Simulation summary

Zr3PtNiMnAl3 (space group P-6, #174)
functional: MACE-MPA-0 (machine-learned potential)
incompressibility: 131 GPa

Ga3Al2N2P3 (space group Cm, #8)
functional: SevenNet-0 (machine-learned potential)
incompressibility: 81 GPa

TiMoCo (space group Imm2, #44), at the lattice parameters of WMoCo
functional: DFT-PBEsol
incompressibility: 195 GPa

IrZn7 (space group Fm-3m)
functional: DFT-PBEsol
incompressibility: 134 GPa

Y2Pt3PdGa2 (space group P3m1, #156)
functional: MACE-MPA-0 (machine-learned potential)
incompressibility: 116 GPa

Sn2Ge2SeTe3 (space group I4/mmm, #139)
functional: PET-OMAD-S (machine-learned potential)
incompressibility: 50 GPa

Mg3Hg2Se2Te3 (space group Imm2, #44)
functional: DFT (r2SCAN)
incompressibility: 42 GPa

Cu2PbSeTe2 (space group Cmc21, #36)
functional: SevenNet-0 (machine-learned potential)
incompressibility: 40 GPa

Ti5Nb (space group P6/mmm, #191)
functional: MACE-MPA-0 (machine-learned potential)
incompressibility: 143 GPa

CsPdO6Cl (space group P312, #149)
functional: DFT (r2SCAN)
incompressibility: 64 GPa

Sc4CoCu3 (space group P4/mmm)
functional: hybrid DFT (HSE06)
incompressibility: 87 GPa

MnIrCoPb (space group F-43m)
functional: PET-OMat-S (machine-learned potential)
incompressibility: 143 GPa

YCuSi (space group P63/mmc, #194)
functional: hybrid DFT (HSE06)
incompressibility: 97 GPa

Nb2Mg (space group I4/mmm, #139)
functional: hybrid DFT (HSE06)
incompressibility: 97 GPa

Ba3Mg4La (space group P4/mmm, #123)
functional: PET-OMat-S (machine-learned potential)
incompressibility: 17 GPa

elpasolite Cs2NaInCl6
functional: DFT-PBEsol
incompressibility: 22 GPa

Ne (space group Fm-3m, #225)
functional: HSE06+D3
remark: doubtful: the pseudopotential, basis or grid may have caused an error
incompressibility: 5 GPa
expt.: Ne (solid): bulk modulus 1.1 GPa (low-temperature solid)

RbLiZnTe2 (space group I-4m2, #119), at the lattice parameters of KLiZnTe2
functional: DFT (r2SCAN)
incompressibility: 29 GPa

Cu5Hg2Al (space group I4/mmm, #139)
functional: MACE-MPA-0 (machine-learned potential)
incompressibility: 103 GPa

Mo4Fe (space group I4/m, #87)
functional: MACE-MPA-0 (machine-learned potential)
incompressibility: 236 GPa

BaAuN (space group C2/c, #15)
functional: PET-OMat-S (machine-learned potential)
incompressibility: 41 GPa

Ca2MgRh2 (space group Immm, #71)
functional: hybrid DFT (HSE06)
incompressibility: 67 GPa

FeGa2Al6 (space group P-62m, #189)
functional: DFT (r2SCAN)
incompressibility: 89 GPa

Ba2AlO4 (space group I4/mmm, #139)
functional: hybrid DFT (HSE06)
incompressibility: 95 GPa

Rb2O (space group Fm-3m, #225), at the lattice parameters of K2O
functional: hybrid DFT (HSE06)
incompressibility: 55 GPa

Rb2Sn2AsBi (space group P3m1), on the lattice of Rb2Sn2SbBi
functional: SevenNet-l3i5 (machine-learned potential)
incompressibility: 9 GPa

Na2SiSTe2 (space group I4mm, #107)
functional: PET-OMat-S (machine-learned potential)
incompressibility: 27 GPa

SrAu3Al2 (space group P6/mmm, #191)
functional: DFT (r2SCAN)
incompressibility: 91 GPa

C14H8S2 (space group P21/c, #14)
functional: rVV10
incompressibility: 14 GPa

V2Ta4C3N3 (space group P3m1, #156)
functional: DFT (r2SCAN)
incompressibility: 320 GPa

Ga4As3Bi (space group P-43m, #215)
functional: DFT-PBEsol
incompressibility: 60 GPa

TaB (space group Fm-3m, #225), at the lattice parameters of TaC
functional: DFT-PBEsol
incompressibility: 365 GPa
expt.: unstrained TaB (Cmcm): bulk modulus 302 GPa (compression measurement)